compound & space group & system & method & remark & volume [Å³ per atom] & experimental value \\
\hline
triclinic SiGeO$_4$ & P1 & - & rigid-ion Morse (force field) & doubtful & 13.4 & - \\
monoclinic InGa$_2$AlN$_2$As$_2$ & Pm & at 4 GPa & r²SCAN+SOC & - & 16.7 & - \\
tetragonal PtCuAl$_2$ & I$\bar{4}$m2 & - & EAM (force field) & - & 14.3 & - \\
CaIrO3-type magnesium metagermanate & - & -1% biaxial strain in the (100) plane & r2SCAN & - & 8.9 & unstrained MgGeO3 (C2/c): volume = 10.88 Å³/atom (293 K, diffraction) \\
BaRhNiGa2 & I-4m2 & - & rSCAN & - & 20.8 & - \\
tetragonal Al$_2$SnTe & I$\bar{4}$2d & - & LDA & - & 29.5 & - \\
TiRu7 & Fm-3m & - & PBEsol & - & 13.6 & - \\
chalcopyrite zinc silicon diarsenide & - & at 3 GPa & PET-MAD-S 1.6 (machine-learned potential) & - & 20.7 & - \\
rhombohedral MgPb$_3$SnTe$_5$ & R3m & - & r2SCAN & - & 32.7 & - \\
SrZrAsPO₈ & Cm & - & r2SCAN & - & 14.5 & - \\
Sr2CoO2Cl2 & I4/mmm & - & SevenNet-l3i5 (machine-learned potential) & - & 18.4 & - \\
ZnIn2SiO6 & R3 & - & rMS-RPBEl & - & 11.1 & - \\
hexagonal Ti$_6$InGe & P$\bar{6}$m2 & - & r2SCAN & - & 16.9 & - \\
orthorhombic MgScInZn & Pmmm & - & r2SCAN & - & 20.0 & - \\
tetragonal LaLuV$_2$O$_8$ & I$\bar{4}$m2 & - & HSE06 & - & 14.0 & - \\
tetragonal GaAl$_2$P$_2$As & I$\bar{4}$m2 & - & r2SCAN & - & 21.2 & - \\
tetragonal Fe$_3$Co$_4$Ge & P4/mmm & at 8 GPa & PET-OMat-S (machine-learned potential) & - & 11.1 & - \\
tetragonal NbRhPtAg & I$\bar{4}$m2 & - & r2SCAN & - & 15.6 & - \\
rhombohedral Hf$_2$TaC$_2$ & R$\bar{3}$m & - & HSEsol & - & 13.8 & - \\
cubic trilithium arsenide & Fm$\bar{3}$m & - & PET-OMat-S+D3(BJ) (machine-learned potential) & - & 13.0 & Li3As (P63/mmc): volume = 16.27 Å³/atom (diffraction) \\
orthorhombic Ni$_2$Sn & Pmmn & - & PBEsol & - & 13.9 & - \\
trigonal Cd$_3$HgBe$_2$Te$_6$ & P3m1 & - & HSE06 & - & 30.9 & - \\
monoclinic Fe$_2$Al$_3$Ga & C2 & -1% biaxial strain in the (001) plane & CHGNet 0.3.0 (machine-learned potential) & - & 12.9 & - \\
tetragonal Ca$_2$MgNP & P4/mmm & - & LDA & - & 17.9 & - \\
Cd2STe & R3m & - & AM05 & - & 29.2 & - \\
rhombohedral Sr$_2$Pd$_3$In & R$\bar{3}$m & - & MACE-MPA-0 (machine-learned potential) & - & 22.5 & - \\
cubic LiBa$_2$NbO$_6$ & Fm$\bar{3}$m & - & r²SCAN+rVV10 & - & 13.7 & - \\
orthorhombic Ca$_3$SeTe$_2$ & Immm & - & LDA & - & 28.1 & - \\
cubic Ni$_2$AuAg & Fm$\bar{3}$m & - & BEEF-vdW & - & 14.7 & - \\
rhombohedral MgSc$_2$C & R$\bar{3}$m & - & vdW-DF & - & 19.8 & - \\
NiPSe & Pmn21 & - & HSE06 & - & 15.6 & - \\
cubic LiZnPtSn & F$\bar{4}$3m & - & PET-OMAD-S (machine-learned potential) & - & 15.5 & - \\